First-principles data

When the ordered MgSe0.75Te0.25(010) surface in Cm (10.8 Å thick) is calculated with HSE06+D3(BJ), the computed min. direct gap is 3.494 eV.
When the (11-20) surface of InGaNAs in P3m1 (7.4 Å film) is calculated with PBE, the computed min. direct gap is 0.539 eV.
When the cubic Li2S(110) surface (4.0 Å thick) is calculated with r²SCAN, the computed min. direct gap is 4.026 eV.
When HfO2 in P42/nmc is calculated with LDA, the computed min. direct gap is 4.617 eV. Experiment gives HfO2 (phase not stated) a smallest direct gap of 5.9 eV.
When the ordered CdSe0.5Te0.5(11-20) surface in P3m1 (4.4 Å thick) is calculated with HSE06@PBE, the computed min. direct gap is 2.915 eV.
When an isolated sheet of S8Sn3Zr in P2/m (layer count 2) is calculated with r²SCAN+rVV10, the computed min. direct gap is 1.453 eV.
We ran HSE06@PBE on the rock-salt CsF(110) surface in Fm-3m (8.4 Å thick) and found that its computed min. direct gap is 6.187 eV.
We ran HSE06@PBE on AsLi3 in P6/mmm and found that its computed min. direct gap is 1.765 eV.
We ran RPBE+D3+U on an isolated sheet of Cl2Zn in R-3m (layer count 2) and found that its computed min. direct gap is 5.076 eV.
We ran HSE06 on ordered W0.5Mo0.5Se2 in Pmmn and found that its computed min. direct gap is 1.613 eV. In the lab, W0.5Mo0.5Se2 (alloy, P63/mmc) shows a smallest direct gap of 1.56 eV (optical absorption at room temperature).
We ran HSE03 on BiBrCdS2 in C2/m and found that its computed min. direct gap is 2.362 eV.
When LiAg2Br3 in Cmmm is calculated with HSE06, the computed min. direct gap is 4.224 eV.
When rock-salt HLi is calculated with HSE06, the computed min. direct gap is 4.000 eV.
When the BaO2Sn(010) surface in P21/c (10.9 Å thick) is calculated with PBEsol, the computed min. direct gap is 1.922 eV.
When the AsGa2InP2(010) surface in Imm2 (18.0 Å thick) is calculated with HSE06@PBE, the computed min. direct gap is 1.637 eV.
When ordered Sc0.5In0.5N in P3m1 is calculated with HSE06, the computed min. direct gap is 2.536 eV.
We ran HSE06@PBE on the (0001) surface of beta-Si3N4 in P63/m (5.9 Å film) and found that its computed min. direct gap is 3.627 eV. Experimentally, bulk Si3N4 (Fd-3m) has a band gap of 4.85 eV (powder, soft X-ray emission and absorption).
We ran HSE06@PBE on the (11-20) surface of InGaPAs in P3m1 (8.3 Å film) and found that its computed min. direct gap is 1.964 eV.
When the Al2GaP3(010) surface in Imm2 (5.8 Å thick) is calculated with PBE, the computed min. direct gap is 0.672 eV.
We ran HSE06@PBE on the ordered Cd0.5Zn0.5S(11-20) surface in P3m1 (3.9 Å thick) and found that its computed min. direct gap is 3.718 eV.
We ran WC on the BrPbS2Sb(100) surface in C2/m (20.5 Å thick) and found that its computed min. direct gap is 0.629 eV.
We ran PBE on the chalcopyrite BeP2Sn(110) surface (7.6 Å thick) and found that its computed min. direct gap is 1.106 eV.
When AlB2N3 in Cm is calculated with PBE, the computed min. direct gap is 3.281 eV.
When In2GaAlP4 in Cm is calculated with r²SCAN+D4, the computed min. direct gap is 1.703 eV.
When the ordered Ga0.8Al0.2P0.2As0.8(100) surface in Imm2 (4.0 Å thick) is calculated with PBEsol, the computed min. direct gap is 1.636 eV.
We ran HSE06@PBE on the chalcopyrite CaGeN2(110) surface (5.7 Å thick) and found that its computed min. direct gap is 2.979 eV.
When the rutile GeO2(100) surface (11.1 Å thick) is calculated with HSE06@PBE, the computed min. direct gap is 3.735 eV. Experimentally, bulk GeO2 (rutile, P42/mnm) has a band gap of 4.68 eV (10 K, optical absorption).
We ran TPSS on rutile O2Ti in P42/mnm and found that its computed min. direct gap is 1.936 eV. As measured, it has a smallest direct gap of 3.2 eV (rutile).
We ran r²SCAN on the Nb2S5(100) surface in C2 (19.5 Å thick) and found that its computed min. direct gap is 0.918 eV.
When the AsGa3Sb2(11-20) surface in P3m1 (8.6 Å thick) is calculated with PBE, the computed min. direct gap is 0.849 eV.
When the (110) surface of zinc-blende ZnSe in F-43m (4.0 Å film) is calculated with GLLB-SC, the computed min. direct gap is 4.220 eV. Measurements on ZnSe (F-43m) find a band gap of 2.7 eV (p-type).
When AlInGa4As6 in Cm is calculated with HSE06@PBE, the computed min. direct gap is 1.262 eV.